First-principles data

## BaLaRu2Ge2 (P4mm), Pt substituting for Ru, 1 in 8
SOGGA results
remark: doubtful: it includes the strain energy of another functional's geometry
energy of substitution: -0.84 eV

## Cr4 Fe1 Nb5 (P4/mmm, #123), (1 1 0) slab, 4.3 Å film
GGA-PBEsol results
vacuum work function: 4.41 eV

## Cd1 Hg1 Mg2 Te4 (Amm2, #38), Bi incorporated on the Te sublattice (next to 1 Cd, 1 Hg and 2 Mg), 1 in 16
r2SCAN meta-GGA results
remark: doubtful
net spin magnetization integrated over the cell: 0.273 Bohr magnetons
largest single-site spin moment (m_max): 0.059 Bohr magnetons

## Ga6 Y1 (P4/nbm, #125), neutral Y on the Ga site (5-fold site), 28-atom cell
r²SCAN+rVV10+SOC results
near-Fermi-level density of states (DOS, window half-width ≈ 0.4 eV): 0.300 states/eV per atom

## Pt6 Ti1 V1 (P4/mmm, #123)
GGA-PBEsol results
net spin moment: 0.17 Bohr magnetons per atom

## Pd5 Ti4 Zn1 (P4/mmm, #123), neutral Ti-site vacancy (site 2 of 2), 40-atom cell
r2SCAN meta-GGA results
near-Fermi-level density of states (DOS, window half-width ≈ 0.4 eV): 0.963 states/eV per atom

## CaYIr2Ga (C2), neutral Ir vacancy, 35-atom cell
HSE06 hybrid DFT results
near-Fermi-level density of states (DOS, window half-width ≈ 0.4 eV): 0.397 states/eV per atom

## Nb5 V1 (C2/m, #12), Ta incorporated on the Nb sublattice (site 3 of 3), 1 in 20
HSE06 hybrid DFT results
energy of substitution: 0.07 eV

## 2H-barium nickelate (P6_3/mmc, #194)
GW (G0W0 from r²SCAN) results
calculated largest Eg near the Fermi energy: 3.085 eV
calculated gap between the highest occupied and lowest unoccupied levels: 3.085 eV

## Sn3Ge3S4Te2 (Cm)
GGA-PBEsol results
ΔEf: -0.29 eV per atom

## Hf1 N6 Nb3 Ta2 (P-6m2, #187), Ti incorporated on the Ta sublattice, 1 in 8
r2SCAN meta-GGA results
near-Fermi-level density of states (DOS, window half-width ≈ 0.4 eV): 0.226 states/eV per atom

## H4 K1 Rb3 (Pm-3m, #221), F incorporated on the H sublattice (next to 2 K and 4 Rb), 1 in 16
GW (G0W0 from r²SCAN) results
calculated largest Eg near the Fermi energy: 5.226 eV
calculated gap between the highest occupied and lowest unoccupied levels: 5.226 eV

## 4Hb-tantalum disulfide (P6_3/mmc, #194), Na incorporated on the Ta sublattice (site 2 of 2), 1 in 12
r²SCAN+SOC results
remark: doubtful: it includes the strain energy of another functional's geometry
energy of substitution: 3.25 eV

## Al2 As7 In5 (P1, #1)
r2SCAN meta-GGA results
unit-cell edge length a: 4.227 Å
b-axis length: 7.319 Å
unit-cell edge length c: 12.69 Å

## Cl1 S3 Se8 Zr6, 2D sheet, close pair
HSE06 hybrid DFT results
remark: doubtful: the k-mesh, or the interpolation on it, may be too coarse
calculated largest Eg near the Fermi energy: 1.079 eV

## Pt2 Rh1 Zn4 (I4/mmm, #139), neutral N in an interstitial position, 28-atom cell
GGA-PBEsol results
near-Fermi-level density of states (DOS, window half-width ≈ 0.4 eV): 0.312 states/eV per atom

## As1 Ti1 Zr1 (I4/mmm, #139), (1 0 0) slab, 7.5 Å film
HSE06 hybrid DFT results
vacuum work function: 3.73 eV

## C14 Laves phase TaV2, neutral Ta-site vacancy, 36-atom cell
DFT-LDA results
near-Fermi-level density of states (DOS, window half-width ≈ 0.4 eV): 1.146 states/eV per atom

## Co5 Fe1 (P-3m1, #164)
PET-OMat-S (machine-learned potential) results
volume: 11.1 Å³/atom

## MgCd5S2Te4 (P3m1)
BEEF-vdW results
calculated largest Eg near the Fermi energy: 0.306 eV
calculated gap between the highest occupied and lowest unoccupied levels: 0.306 eV

## FePt3 (P4/mmm), W substituting for Pt (site 2 of 2), 1 in 24
GGA-PBEsol results
energy of substitution: -0.31 eV

## Co4 Fe2 Ni3 Pd1 (P1, #1)
EAM (force field) results
arithmetic mean of the Voigt and Reuss shear moduli: 55.83 GPa
modulus of elasticity (Hill average): 150.0 GPa
maximum zone-centre vibrational frequency of the computational cell: 295.9 1/cm
formation energy referenced to the C2/m phases of FeCo2Ni2 and FeCo2Pd2: 13.64 meV atom⁻¹
ν_VRH: 0.344
vL (polycrystal): 5.093 km s⁻¹

## AgInSe2 (R-3m), (11-20) surface, 7.9 Å film
GGA-PBEsol results
calculated bandgap: 2.22 eV
expt.: bulk AgInSe2 (I-42d): band gap 1.18 eV

## Hf2TaNbC4 (I4/mmm)
r2SCAN meta-GGA results
near-Fermi-level density of states (DOS, window half-width ≈ 0.4 eV): 0.261 states/eV per atom

## Mo1 Nb4 Ta4 (I4/mmm, #139), (1 0 0) slab, 9.8 Å film
HSE06 hybrid DFT results
remark: doubtful: it includes the strain energy of another functional's geometry
specific surface energy: 2.57 J m⁻²

## Fe2 Rh1 Ti1 (F-43m, #216), (1 1 0) slab, 4.2 Å film
GGA-PBEsol results
remark: doubtful
net spin moment: 1.07 Bohr magnetons per atom

## Rb2PdCl3I (Amm2)
rVV10 results
remark: doubtful
harmonic mean of the directional hole effective masses: 2.042 m0

## Ag1 Zn4 (I4/mmm, #139), (0 0 1) slab, 9.6 Å film
r2SCAN meta-GGA results
mean nearest-neighbour (NN) spacing: 2.674 Å
slab thickness d between the centres of the outermost atoms: 7.592 Å
minimum interatomic distance: 2.652 Å

## C3 N1 S4 Y8 (R-3m, #166), neutral S-site vacancy (site 2 of 2), 32-atom cell, from the pure elements
r2SCAN meta-GGA results
energy of formation: 5.06 eV

## K5 P2 Rb1 (P3m1, #156), Ge incorporated on the P sublattice (next to 8 K and 3 Rb), 1 in 6
r2SCAN meta-GGA results
remark: doubtful
largest single-site spin moment (m_max): 0.582 Bohr magnetons

## YHf2Zr3N6 (C2/m)
r2SCAN meta-GGA results
near-Fermi-level density of states (DOS, window half-width ≈ 0.4 eV): 0.293 states/eV per atom

## perovskite YRuO3
HSE06 hybrid DFT results
remark: doubtful
calculated bandgap: 1.24 eV
expt.: band gap 0.07 eV (temperature dependence of resistivity)